| crystal | space group | system | functional | remark | result | expt. |
|---|---|---|---|---|---|---|
| orthorhombic Bi₂IrBa | No. 63 | - | PET-OMat-S (machine-learned potential) | - | bulk elastic modulus 51 GPa | - |
| trigonal Zn₅MgSe₂Te₄ | No. 156 | biaxially strained by +2.4% in the (0001) plane | PET-OMat-S (machine-learned potential) | - | strain-induced change in total energy 8.687 meV per atom; mean in-plane stress σ_∥ (positive = tensile) 1.955 GPa | - |
| orthorhombic phosphorus(III) fluoride | No. 40 | - | DFT-LDA | - | electron effective mass 1.64 m₀ | - |
| cubic dilithium peroxide | No. 225 | - | DFT (PBEsol) | - | electronic DOS in a window of about ±0.2 eV centered on the Fermi energy 1.234 states/eV per atom; ⟨v_F⟩ 2.532 10⁵ m/s; relative energy vs. the P63/mmc polymorph 511.1 meV per atom | - |
| Ca2Al3Ga5 | Amm2 | - | r2SCAN meta-GGA | - | electronic DOS in a window of about ±0.2 eV centered on the Fermi energy 0.216 states/eV per atom | - |
| Ag3AsO3 | R3c | - | DFT (PBEsol) | - | E_form -0.5 eV per atom | - |
| tetragonal Ir₃CrLa₂P₄ | No. 115 | - | MACE-MPA-0 (machine-learned potential) | - | bulk elastic modulus 132 GPa | - |
| orthorhombic C₄H₁₂Ge | No. 62 | with the lattice vectors of C₄H₁₂Si | HISS | - | electron effective mass 0.56 m₀ | - |
| trigonal V₂SnS₅Te | No. 156 | biaxially strained by +1.5% in the (0001) plane | PBEsol+SOC | - | magnetic moment per atom 0.2 μB/atom | - |
| rhombohedral Al₃In₂BN₆ | No. 146 | - | HSE12s | - | calculated minimum vertical band gap 2.892 eV | - |
| orthorhombic Au₂CsBr₃ | No. 63 | - | SevenNet-0 (machine-learned potential) | doubtful: it relaxed to a cell whose proportions differ from the given one's by over 8%; without LO-TO splitting | highest-frequency Γ mode without LO–TO splitting 213 cm-1 | - |
| tetragonal FeMnNbSc | No. 131 | under biaxial strain of +4.5% in the (001) plane, other dimensions fixed | AM05 | - | electronic DOS in a window of about ±0.2 eV centered on the Fermi energy 0.981 states/eV per atom; spin polarisation in the vicinity of the Fermi level -59.29 %; highest spin moment of any atom 0.697 μ_B; strain-induced change in total energy 65.45 meV per atom; mean in-plane stress σ_∥ (positive = tensile) 15.20 GPa | - |
| Al4B2N4AsP | Cm | - | DFT (PBEsol) | - | lowest zone-center optical phonon frequency (negative if imaginary) 148.1 cm-1 | - |
| rhombohedral SnIn₃Ag₈ | No. 160 | under uniaxial strain of +1% in the [0001] direction | HSE12 | - | calculated electronic band gap 0.0 eV | - |
| orthorhombic GaAl₄NP₄ | No. 44 | under uniaxial strain of -2% in the [001] direction | GFN1-xTB (tight binding) | - | V/N 20 Å³ per atom | - |
| orthorhombic Sc₃Ga₂InN₆ | No. 38 | biaxially strained by -1% in the (001) plane | HSE06 hybrid DFT | - | calculated electronic band gap 1.5 eV | - |
| cubic CoV | No. 221 | +3% strain along the [111] axis, no transverse cell relaxation | DFT-LDA | - | orbital magnetic moment of the most magnetic element 0.035 μ_B; strain-induced change in total energy 10.66 meV per atom; stress along the uniaxial loading direction (positive for tension) 10.02 GPa | - |
| rhombohedral stannic sulfide | No. 166 | biaxially strained by +1% in the (101̄0) plane | rev-vdW-DF2 | - | strain-induced change in total energy 0.950 meV per atom; mean in-plane stress σ_∥ (positive = tensile) 0.746 GPa | - |
| AlMo5 | Cmmm | - | r2SCAN+rVV10 | - | calculated electronic band gap 0.0 eV | - |
| triclinic C₁₀H₂₂MnN₄O₁₆P₄ | No. 2 | - | rVV10 | without LO-TO splitting | highest-frequency Γ mode without LO–TO splitting 3519 cm-1 | - |
| monoclinic GaPd₈Mn₂ | No. 12 | - | vdW-DF | not the ground state | magnetic moment per atom 0.8 μB/atom | - |
| tetragonal Al₂NbTi₃ | No. 123 | - | HSE06 hybrid DFT | - | calculated electronic band gap 0.0 eV | - |
| ScMn2Ga5 | I4/mmm | spins alternating (110) planes | r2SCAN meta-GGA | - | electronic DOS in a window of about ±0.4 eV centered on the Fermi energy 0.420 states/eV per atom; highest spin moment of any atom 3.162 μ_B | - |
| hexagonal Al₃Ti₂Hf₂ | No. 191 | under uniaxial strain of +3% in the [11̄00] direction | HSE06 hybrid DFT | - | electronic DOS in a window of about ±0.2 eV centered on the Fermi energy 0.308 states/eV per atom | - |
| trigonal HfInNaF₆ | No. 149 | biaxially strained by +1% in the (101̄0) plane | r2SCAN meta-GGA | doubtful | hole effective mass (harmonic mean over directions) 1.866 m₀ | - |
| orthorhombic NiPtCoSi₃ | No. 25 | under uniaxial strain of -2.4% in the [100] direction | DFT (PBEsol) | - | calculated electronic band gap 0.0 eV | - |
| Co2PdGeSi2 | P4/mmm | at 12 GPa | r2SCAN meta-GGA | - | relative volume change -5.625 % | - |
| rhombohedral Ni₅Ba₆O₁₅ | No. 155 | at a pressure of 3 GPa | HSE06 hybrid DFT | - | magnetic moment per atom 0.1 μB/atom | - |
| hexagonal gadolinium(III) oxide | No. 194 | - | MACE-MPA-0+D3(BJ) (machine-learned potential) | - | V/N 16 Å³ per atom | Gd2O3 (Ia-3): volume = 15.70 Å³/atom (diffraction) |
| rhombohedral ordered Mg₀.₂₅Hg₀.₇₅S | No. 160 | biaxially strained by +0.8% in the (0001) plane | GW (G0W0 from r2SCAN) | - | calculated electronic band gap 0.7 eV | - |
| cubic In₄Cu₄La₃ | No. 217 | - | r2SCAN meta-GGA | - | electronic DOS in a window of about ±0.4 eV centered on the Fermi energy 0.451 states/eV per atom | - |
| tetragonal TlLi₂AsS₄ | No. 121 | biaxially strained by +1.5% in the (100) plane | DFT (PBEsol) | doubtful: two programs disagree under PBEsol | electron effective mass 1.58 m₀ | - |